First-principles data

Compound  Symmetry  System  Theory  Remark  Result  measured
titanium(II) selenide  P6₃/mmc  -1% axial strain in the [0001] direction  LDA  -  lowest optical phonon at the zone centre (negative if imaginary) 179.9 cm⁻¹  -
Ag2ZnI4  I-4  -  HISS+SOC  -  elastic constant C13 9.59 GPa; elastic constant C33 16.29 GPa; elastic constant C44 8.02 GPa; Poisson's ratio (Hill average) 0.288; longitudinal speed of sound in a polycrystal 2.078 km/s; transverse speed of sound in a polycrystal 1.134 km/s  -
Mg₄ZnS₂Se₃  Imm2  under biaxial strain of +1.5% in the (001) plane  r2SCAN  without LO-TO splitting  highest zone-center phonon frequency 365 cm-1  -
AlB2-type calcium disilicide  -  -  PET-OMat-S (machine-learned potential)  -  volume 20.8 Å³/atom  CaSi2 (P-3m1): volume = 22.25 Å³/atom (diffraction)
Ti₂NbSi₂  P4/mbm  +3% axial strain in the [110] direction  rev-vdW-DF2  -  density of states within about 0.2 eV of the Fermi level 0.486 states/eV per atom; energy relative to the unstrained cell 10.82 meV/atom; uniaxial stress, positive in tension 7.397 GPa  -
V₂TaSn  Cmcm  under biaxial strain of -1.5% in the (001) plane  revTPSS  -  computed band gap 0.00 eV  -
Zr₄B₂SbS  P6̄m2  -  r2SCAN+SOC  -  volume 17.8 Å³/atom  -
LuGaO3  Imma  -  PBEsol  -  elastic Debye temperature 371.8 K  -
TiZr₂  I4/mmm  -  optB86b-vdW  -  volume 20.9 Å³/atom  -
Sc₂FeCuCo₄C₂  I4/mmm  at a pressure of 2 GPa  vdW-DF3-opt1  -  volume 10.8 Å³/atom  -
Cd₄SSeTe₂  R3m  -  PET-MAD-S 1.6 (machine-learned potential)  -  formation energy -0.65 eV/atom  -
TiGe₃O₈  P2/m  -  HSE06  -  computed smallest direct gap 3.108 eV  -
MgScB₄  Pmmm  SL with (m, n) = (1, 1)  r2SCAN  -  mean distance from Sc to its 12 nearest neighbours 2.518 Å  -
SrCaAu2Al2  P-3m1  -  r2SCAN  -  density 6.736 g/cm³; mean distance to the nearest neighbour 2.855 Å; lattice constant a 4.567 Å; lattice constant c 7.855 Å; mean distance from the Al site to its 3 nearest neighbours 2.637 Å  -
Pb₂CdI₆  P3̄1m  -  HSE06+D3  -  volume 42.2 Å³/atom  -
ordered Si₀.₅Ge₀.₅  P4̄m2  +3% strain along the [100] axis, no transverse cell relaxation  HSE06  -  computed smallest direct gap 0.893 eV  -
A15 Ti₃Au  -  -  PET-MAD-S 1.6 (machine-learned potential)  -  volume 16.6 Å³/atom  volume = 16.54 Å³/atom (diffraction)
PbZn₃TeS₃  Pm  -  HSE06  -  highest zone-centre vibration of the computed cell 311.2 cm⁻¹  -
V₂Ti₂CN  Pm  -  r2SCAN+D3(BJ)  -  volume 11.4 Å³/atom  -
SrCdCu₄O₆  Pmm2  under biaxial strain of +3.6% in the (001) plane  PBEsol+DMFT  -  computed band gap 1.62 eV  -
VMo₂  P3̄m1  -  PET-OMat-S (machine-learned potential)  -  shear modulus (Hill average) 83.37 GPa; Young's modulus (Hill average) 223.3 GPa; elastic constant C11 336.5 GPa; elastic constant C12 167.9 GPa; elastic constant C13 190.2 GPa; elastic constant C33 313.7 GPa  -
ZnAlGaSe4  I-4  -  LDA  -  hole mass (harmonic mean over directions) 0.315 m_e; shear modulus (Hill average) 28.03 GPa; Young's modulus (Hill average) 70.25 GPa; elastic constant C11 68.32 GPa; elastic constant C12 33.52 GPa; elastic constant C13 37.47 GPa  -
YSi2TaS8  I-4m2  -  PBEsol  doubtful  static dielectric constant 19.4  -
BeCu2SnSeS3  P1  at 10 GPa  HSE06  -  lattice constant a 5.200 Å; lattice constant b 5.237 Å; lattice constant c 6.276 Å; density 5.136 g/cm³; mean distance to the nearest neighbour 2.144 Å; shortest distance from S to its first shell of neighbours 2.036 Å  -
In2GaAlP4  P-4m2  -  r2SCAN  -  lowest optical phonon at the zone centre (negative if imaginary) 65.64 cm⁻¹; mean lattice thermal conductivity at 300 K 38.96 W/(m K); lattice thermal conductivity across the c axis at 300 K 43.21 W/(m K); lattice thermal conductivity along the c axis at 300 K 30.46 W/(m K); mean lattice thermal conductivity at 300 K with a single isotope of each element 39.40 W/(m K)  -
barium bismuth oxide  P1̄  -  vdW-DF2  -  density of states within about 0.4 eV of the Fermi level 0.129 states/eV per atom  -
Pd₂PtTe₃Se₃  R3  -  HSE06  -  formation energy -0.39 eV/atom  -
KAu2  Imma  -  AM05  doubtful: it includes the strain energy of another functional's geometry  formation energy -0.09 eV/atom  -
In4P2AsSb  P-4m2  -  PBEsol  -  formation energy -0.14 eV/atom  -
Hf2MoAu  Fm-3m  -  r2SCAN-L  -  density of states within about 0.2 eV of the Fermi level 0.778 states/eV per atom; mean Fermi velocity 3.951 10⁵ m/s  -
MgV2S6  C2/m  -3% biaxial strain in the (001) plane  PET-OMAD-S (machine-learned potential)  -  volume 21.5 Å³/atom  -
In₂AlAs₂Sb  Cm  -  r2SCAN  -  formation energy -0.37 eV/atom  -